Computed values

CoNiCu(110) surface (space group Imm2), 10.1 Å film | DFT (PBEsol) | surface energy 2.07 J/m2
phenacite-type germanium nitride | PBE0 | calculated widest gap near the Fermi level 4.546 eV | calculated gap between filled and empty levels 4.546 eV
TaMoCo6 (space group Amm2) | MACE-MPA-0 (machine-learned potential) | volume 11.9 Å³/atom
CoRu (space group P4/mmm) | MACE-MPA-0 (machine-learned potential) | volume 12.4 Å³/atom
Hf₃Nb₅C₅N₃ (space group Amm2) | DFT (r2SCAN) | density of states within about 0.4 eV of the Fermi level 0.290 states/eV per atom
SrPbTe2 (space group R-3m), (11-20) surface, 9.4 Å film | DFT (PBE) | surface energy 0.37 J/m2
wurtzite zinc oxide(101̄0) surface, 11.4 Å film | DFT (PBE) | surface energy 0.86 J/m2
Zr3Te2S (space group R32), neutral Zr interstitial, 24-atom cell | DFT (PBE) | largest shift of a host atom 1.350 Å
HfZrGa (space group Ima2) | DFT (r2SCAN) | density of states within about 0.4 eV of the Fermi level 0.890 states/eV per atom | energy of mixing from Zr2Ga and Hf2Ga in the I4/mcm structure 5.266 meV/atom
FeC₂N₂S₂ (space group C2/m), 2D sheet, 2 layers | DFT (PBEsol) | net magnetic moment 0.56 μB/atom
iron arsenic sulfide (FeAsS) (space group P2₁/c) | DFT (PBE) (remark: doubtful) | volume 14.6 Å³/atom; vs observed: volume = 14.62 Å³/atom (diffraction)
wurtzite gallium nitride(101̄0) surface, 13.9 Å film | DFT (PBE) | surface energy 1.56 J/m2
beta-H₂NiO₂, 2D sheet, 3 layers | rev-vdW-DF2 | electron affinity 1.74 eV
W₂Ta(101̄0) surface (space group P3̄m1), 3.9 Å film | DFT (PBE) | work function 4.33 eV
GeSiCSn (space group P3m1) | LAK | density of states within about 0.4 eV of the Fermi level 0.035 states/eV per atom
Cu3Au-type PtCu₃, Zn_{Pt}, 1 in 8 | DFT (PBE) | substitution energy 0.05 eV
FeCoNi (space group I4mm), (100) surface, 3.7 Å film | WC (remark: doubtful: it includes the strain energy of another functional's geometry) | surface energy 3.12 J/m2
Ge₂ZrTiO₆ (space group I4mm) | MACE-MPA-0 (machine-learned potential) | formation energy -2.33 eV/atom
bismuth phosphate (BiPO₄) (space group Cmcm), (001) surface, 14.4 Å film | DFT-LDA | ionization energy 7.49 eV
La₃Y, (0001) surface slab, about 9 Å thick | DFT (PBE) | lattice constant a 7.506 Å | mean distance to the nearest neighbour 3.644 Å | height between the outermost atoms 5.916 Å
WMoO₆ (space group P4mm), Vac_{W}⁰, 32-atom cell, from the pure elements | DFT (r2SCAN) (remark: doubtful: it includes the strain energy of another functional's geometry) | formation energy 18.10 eV
HfTa₂C₃ (space group I4/mmm) | DFT (PBEsol) | lowest optical phonon at the zone centre (negative if imaginary) 138.7 cm⁻¹
Hf₃Ti₂N₅ (space group R3̄m), Vac_{N}⁰ (site 1 of 3), 40-atom cell, from the pure elements | r2SCAN+SOC (remark: doubtful: it includes the strain energy of another functional's geometry) | formation energy 3.30 eV
Heusler LiPd₂Ge | DFT (PBE) | density of states within about 0.2 eV of the Fermi level 0.431 states/eV per atom | mean Fermi velocity 7.397 10⁵ m/s